| formula | symmetry | system | theory | remark | result | expt. |
|---|---|---|---|---|---|---|
| Mg2Zn6SeSTe6 | #8 | - | N12 | - | E_f -0.56 eV/atom | - |
| Ta2WSnS8 | #1 | - | r2SCAN+rVV10 | - | density of states within about 0.4 eV of the Fermi energy 0.355 states/eV per atom | - |
| BeZnSn2As4 | #82 | (100) surface, 11.4 Å film | LDA | doubtful: it includes the strain energy of another functional's geometry | γ_surf 0.96 J/m^2 | - |
| alpha-ThCl4 | - | (001) surface, 12.8 Å film | PBEsol | - | calculated E_gap 3.81 eV | - |
| Ti2CoGa3 | #194 | (10-10) surface, 13.0 Å film | HISS | doubtful | work function 4.01 eV | - |
| SrPuO4 | #166 | (11-20) surface, 7.8 Å film | PBEsol | - | γ_surf 0.73 J/m^2 | - |
| Lu2Au2In | #127 | (100) surface, 7.7 Å film | HISS | - | work function 3.75 eV | - |
| Al7P3As4 | #160 | neutral Al_{As} center (site 2 of 4), 56-atom cell, from the pure elements | PET-OMat-S (machine-learned potential) | - | formation energy E_f 3.32 eV | - |
| Ta6WC7 | C2/m | - | HSE06 | doubtful: it includes the strain energy of another functional's geometry | E_f -0.59 eV/atom | - |
| InAl3P2Sb2 | P3m1 | neutral Sb-on-In antisite, 32-atom cell | r²SCAN | - | mean outward displacement of first-shell atoms from the defect site 0.128 angstrom; largest displacement magnitude among host-lattice atoms 0.147 angstrom | - |
| MoW2ZrS6Te2 | #44 | - | PET-MAD-S 1.6 (machine-learned potential) | doubtful: it includes the strain energy of another functional's geometry | E_f -0.88 eV/atom | - |
| Pt4S2Se5Te | #156 | neutral V_{Se} center (site 2 of 5), 36-atom cell, from the pure elements | SevenNet-0 (machine-learned potential) | doubtful: it includes the strain energy of another functional's geometry | formation energy E_f 0.35 eV | - |
| YScSe2 | #164 | (10-10) surface, 9.9 Å film | r²SCAN | - | γ_surf 0.81 J/m^2 | - |
| LaRh2GaGe | #107 | In_{Ga} center, 1 in 5 | SCAN+rVV10 | - | density of states within about 0.4 eV of the Fermi energy 0.458 states/eV per atom | - |
| TaNiP | Pnma | (010) surface, 3.6 Å film | TM | - | work function 4.59 eV | - |
| Mg14MnBi | #187 | - | HSE12s | - | density of states within about 0.4 eV of the Fermi energy 0.381 states/eV per atom; spin polarization near the Fermi level -10.31 %; maximum site-projected spin moment 4.789 Bohr magnetons | - |
| Cd4ZnSe2S2Te | #5 | - | r²SCAN | - | mean atomic volume 27.3 A^3/atom | - |
| Rh2Co | - | (0001) film, about 13 Å thick ({111} on the underlying cubic axes), with Ir for the outermost Rh | r²SCAN | - | magnetic moment 0.73 μB per atom | - |
| LaYb3S6 | #11 | As_{S} center (site 1 of 6), 1 in 24 | r²SCAN | doubtful | density of states within about 0.4 eV of the Fermi energy 3.997 states/eV per atom | - |
| Hf5CuZn4 | #123 | - | HSEsol | - | density of states within about 0.2 eV of the Fermi energy 0.514 states/eV per atom | - |
| PtAu2Zn | P4/mmm | Ni substituting for Au, 1 in 16 | SCAN+rVV10 | doubtful: it includes the strain energy of another functional's geometry | substitutional energy 0.02 eV | - |
| V2W3C2N3 | #156 | - | r²SCAN | - | density of states within about 0.4 eV of the Fermi energy 0.232 states/eV per atom | - |
| BaNiF4 | #36 | (010) surface, 14.4 Å film | HSE06 | - | ionization potential (IP) 8.13 eV | - |
| Sc2Ir3Sn2 | #160 | neutral V_{Ir} center (site 3 of 3), 28-atom cell, from the pure elements | PBEsol | - | formation energy E_f 0.93 eV | - |
| V14PdIr | #221 | - | rSCAN | doubtful: it includes the strain energy of another functional's geometry | E_f -0.19 eV/atom | - |
| NbO2 | #14 | - | r²SCAN | - | mean atomic volume 11.7 A^3/atom | NbO2 (I41/a): volume 11.72 Å³/atom (diffraction) |
| MgSc3In | #63 | - | vdW-DF3-opt1 | - | calculated E_gap 0.00 eV | - |
| Co3IrGa4 | Pmmm | - | PBEsol+DMFT | - | largest lasting magnetic moment of any d shell in the paramagnetic regime 0.286 Bohr magnetons; largest instantaneous d-shell magnetic moment 1.388 Bohr magnetons; effective mass enhancement 1.549 | - |
| SrMg4 | #87 | (110) surface, 10.2 Å film | HISS | - | work function 3.70 eV | - |
| IrGaAl4 | #141 | (010) surface, 10.5 Å film | PET-OMAD-S (machine-learned potential) | - | γ_surf 1.34 J/m^2 | - |
| ZrCo2Ni4 | #139 | - | PBEsol | - | C13 133.6 GPa; C33 382.1 GPa; C44 74.23 GPa; maximum site-projected spin moment 1.474 Bohr magnetons; Poisson's ratio from the Hill-averaged bulk and shear moduli 0.332; polycrystalline P-wave velocity 5.920 km s⁻¹ | - |
| ZnTa2O6 | P42/mnm | Ca substituting for Ta, 1 in 8 | optB88-vdW | doubtful: the moment doesn't fit the electron count, so bands are partly filled on this k-mesh | total spin moment per cell 2.288 Bohr magnetons; maximum site-projected spin moment 0.434 Bohr magnetons | - |